Compound, Symmetry, Case, measured, Theory, Remark, Result
RhCo3Al4, "P4/mmm, tetragonal", "substitutional Ru impurity at the Rh site (Ru_Rh), 1 in every 4 substituted", -, BEEF-vdW, -, density of states within about 0.4 eV of the Fermi energy 0.440 states/eV per atom
Ba5SrSO5, "Cm, monoclinic", -, -, r2SCAN+D3(BJ)-ATM, -, E_f -2.72 eV per atom
Ba2Pd4SnSb3, "P-4m2, tetragonal", "neutral Ba vacancy (V_Ba), vs. pure elements, 30 atoms/cell", -, rev-vdW-DF2, doubtful: it includes the strain energy of another functional's geometry, formation enthalpy 3.68 eV
In8PAs3Sb4, "Pmm2, orthorhombic", "substitutional Si impurity at the In site (Si_In) (site 8 of 8), 1 in every 16 substituted", -, hybrid DFT (HSE06), doubtful: it includes the strain energy of another functional's geometry, ΔE_sub 1.49 eV
MgLa3Al2, P-3m1, "neutral La vacancy (next to 4 Al and 4 Mg), 48-atom cell", -, hybrid DFT (HSE06), -, density of states within about 0.4 eV of the Fermi energy 0.586 states/eV per atom
Y2Pt2Bi, "P4/mbm, tetragonal", "(100) slab, thickness t = 15.8 Å", -, PET-OMAD-S (machine-learned potential), -, surface energy σ 1.21 J/m^2
orthorhombic BiCrO3, -, -, "BiCrO3 (monoclinic distorted perovskite, C2/c): ordered moment = 2.55 μB (powder, for Cr, neutron diffraction)", DFT-PBEsol, not the ground state, largest on-site spin moment 2.487 μB
RaAs2O6, P-31m, "(10-11) surface, 10.4 Å film", -, r2SCAN+rVV10, -, E_vac − E_CBM 3.30 eV
wakefieldite (YVO4), -, "substitutional W impurity at the Y site (W_Y), 1 in every 6 substituted", -, MS-PBEl, -, largest on-site spin moment 1.071 μB
Ta5Co, "C2/m, monoclinic", -, -, EAM (force field), without LO-TO splitting, highest Γ-point phonon frequency 193 cm^-1
Pt2CoAl3, "P4/mmm, tetragonal", -, -, r2SCAN-L, -, density of states within about 0.4 eV of the Fermi energy 0.451 states/eV per atom
CsSnSe3, "P-1, triclinic", "(100) slab, thickness t = 11.8 Å", -, hybrid DFT (HSE06), -, calculated minimum direct band gap 2.240 eV
Ba2CN2BrI, "Cm, monoclinic", "substitutional S impurity at the N site (S_N) (site 1 of 2), 1 in every 8 substituted", -, DFT-PBEsol, -, a-axis length 10.71 Å; lattice parameter b 4.839 Å; c-axis lattice parameter 7.589 Å; avg. dopant–NN distance 1.634 Å; relative change in volume per atom 0.965 %
PtNiSb4, "P2/m, monoclinic", "(110) slab, thickness t = 9.5 Å", -, hybrid DFT (HSE06), -, calculated band gap 0.00 eV
InAl3As2Sb2, "Cmm2, orthorhombic", "substitutional Si impurity at the As site (Si_As), 12.5% Si-doped", -, hybrid DFT (HSE06), -, calculated largest gap near EF 1.097 eV; calculated electronic gap between occupied and empty levels 0.000 eV
V3Ru2Fe2, -, "(0001) film, about 12 Å thick (on the ordered crystal's own axes), with Co for the outermost Fe", -, DFT-PBEsol, -, density of states within about 0.2 eV of the Fermi energy 0.860 states/eV per atom; spin polarisation near the Fermi level -8.85 %; largest on-site spin moment 1.748 μB
CaC6, P63/mmc, "neutral Ca interstitial, 42-atom cell, Ca-rich", -, DFT (LDA), doubtful: it includes the strain energy of another functional's geometry, formation enthalpy 0.16 eV
MnNi2Al3, -, "(110)-oriented film, approximately 8 Å thick, with In on the outermost Al sites", -, hybrid DFT (HSE06), -, density of states within about 0.2 eV of the Fermi energy 0.298 states/eV per atom; spin polarisation near the Fermi level -13.30 %; largest on-site spin moment 3.738 μB
CaVF4, "I41md, tetragonal", "substitutional Br impurity at the F site (Br_F) (next to 1 Ca and 2 V), 1 in every 16 substituted", -, hybrid DFT (HSE06), -, calculated largest gap near EF 3.400 eV; calculated electronic gap between occupied and empty levels 3.400 eV; net spin magnetic moment per cell 12 μB; largest on-site spin moment 2.479 μB
Rb2Se5, "C2/m, monoclinic", "(010) slab, thickness t = 12.7 Å", -, HSE12, -, E_vac − E_CBM 2.92 eV
As2Se3, "C2/m, monoclinic", "substitutional C impurity at the As site (C_As) (3-fold site), 1 in every 12 substituted", -, OFR2, doubtful: it includes the strain energy of another functional's geometry, ΔE_sub 3.13 eV
V3GaO8, "P1, triclinic", -, -, hybrid DFT (HSE06), doubtful, calculated largest gap near EF 0.868 eV
CaAu4Ag2, "I4/mmm, tetragonal", -, -, HISS, -, density of states within about 0.2 eV of the Fermi energy 0.249 states/eV per atom
TaSiP, "P4/nmm, tetragonal", "(100) slab, thickness t = 6.8 Å", -, r2SCAN+SOC, -, density of states within about 0.2 eV of the Fermi energy 0.436 states/eV per atom
Cr3Si-type V3Pt, -, "substitutional Sn impurity at the Pt site (Sn_Pt), 1 in every 8 substituted", -, DFT-PBEsol, -, density of states within about 0.4 eV of the Fermi energy 1.157 states/eV per atom
WRuB4, "P-6m2, hexagonal", -, -, DFT-PBEsol, -, density of states within about 0.4 eV of the Fermi energy 0.303 states/eV per atom
Sc3RhAl3Si2, P-62m, "Sn substituting for Al, 1 in 9", -, hybrid DFT (HSE06), -, ΔE_sub 1.14 eV
Cu5SnAs, "P4/mmm, tetragonal", "substitutional Pb impurity at the As site (Pb_As), 1 in every 4 substituted", -, DFT-PBEsol, -, density of states within about 0.4 eV of the Fermi energy 0.295 states/eV per atom
V5S4, I4/m, -, -, HISS, -, calculated band gap 0.00 eV
SrCuGa2Al, "I-4m2, tetragonal", "(100) slab, thickness t = 8.4 Å", -, DFT-PBEsol, -, surface energy σ 1.10 J/m^2
CsReCl6, "R-3, rhombohedral", "(11-20) slab, thickness t = 9.3 Å", -, hybrid DFT (HSE06), -, E_vac − E_CBM 6.13 eV
RbKCdO2, "I4mm, tetragonal", "(110) slab, thickness t = 11.3 Å", -, DFT-PBEsol, -, calculated band gap 1.80 eV